1. half-Heusler MgCuSb in F-43m: DFT (PBEsol) polycrystalline Poisson's ratio ν (Hill average) 0.271, polycrystalline longitudinal elastic wave velocity v<sub>l</sub> 4.657 km s⁻¹, v<sub>t</sub> (polycrystal) 2.611 km s⁻¹, Θ<sub>D</sub> (elastic) 321.2 K
2. CsCl-type CsBr: DFT (PBE) polycrystalline Poisson's ratio ν (Hill average) 0.272, polycrystalline longitudinal elastic wave velocity v<sub>l</sub> 2.244 km s⁻¹, v<sub>t</sub> (polycrystal) 1.256 km s⁻¹, Θ<sub>D</sub> (elastic) 119.6 K [measured: Poisson's ratio 0.27 (isotropic value compiled from measured elastic data), longitudinal speed of sound 2.478 km/s (CsCl type, single crystal, 298 K, Hill average of single-crystal constants, ultrasonic pulse), transverse speed of sound 1.408 km/s (CsCl type, single crystal, 298 K, Hill average of single-crystal constants, ultrasonic pulse), Debye temperature 144 K (calorimetric, approximate high-temperature limit)]
3. fcc Pd: DFT (PBEsol) polycrystalline Poisson's ratio ν (Hill average) 0.385, polycrystalline longitudinal elastic wave velocity v<sub>l</sub> 4.741 km s⁻¹, v<sub>t</sub> (polycrystal) 2.053 km s⁻¹, Θ<sub>D</sub> (elastic) 283.0 K [measured: Poisson's ratio 0.39 (polycrystal, 295 K), longitudinal speed of sound 4.68 km/s, transverse speed of sound 1.958 km/s (298 K, quasi-isotropic), Debye temperature 275 K]
4. α-CaF<sub>2</sub>: DFT (PBEsol) polycrystalline Poisson's ratio ν (Hill average) 0.291, polycrystalline longitudinal elastic wave velocity v<sub>l</sub> 6.629 km s⁻¹, v<sub>t</sub> (polycrystal) 3.599 km s⁻¹, Θ<sub>D</sub> (elastic) 505.1 K [measured: Poisson's ratio 0.29 (fluorite), longitudinal speed of sound 6800 m/s, transverse speed of sound 3.664 km/s (fluorite, 298 K, Hill average of single-crystal constants, pulse ultrasonic), Debye temperature 474 K (fluorite, calorimetric)]
5. half-Heusler YNiSb: DFT (PBEsol) polycrystalline Poisson's ratio ν (Hill average) 0.245, polycrystalline longitudinal elastic wave velocity v<sub>l</sub> 5.037 km s⁻¹, v<sub>t</sub> (polycrystal) 2.926 km s⁻¹, Θ<sub>D</sub> (elastic) 352.9 K
6. half-Heusler ScNiSb: DFT (PBEsol) polycrystalline Poisson's ratio ν (Hill average) 0.239, polycrystalline longitudinal elastic wave velocity v<sub>l</sub> 5.571 km s⁻¹, v<sub>t</sub> (polycrystal) 3.263 km s⁻¹, Θ<sub>D</sub> (elastic) 408.5 K
7. Cr3Si-type Mo<sub>3</sub>Si: DFT (PBEsol) polycrystalline Poisson's ratio ν (Hill average) 0.279, polycrystalline longitudinal elastic wave velocity v<sub>l</sub> 7.066 km s⁻¹, v<sub>t</sub> (polycrystal) 3.911 km s⁻¹, Θ<sub>D</sub> (elastic) 533.2 K [measured: Debye temperature 560 K (polycrystal, calorimetric, low-temperature specific heat)]
8. CaCl<sub>2</sub> in #225: DFT-LDA polycrystalline Poisson's ratio ν (Hill average) 0.346, polycrystalline longitudinal elastic wave velocity v<sub>l</sub> 5.250 km s⁻¹, v<sub>t</sub> (polycrystal) 2.550 km s⁻¹, Θ<sub>D</sub> (elastic) 299.7 K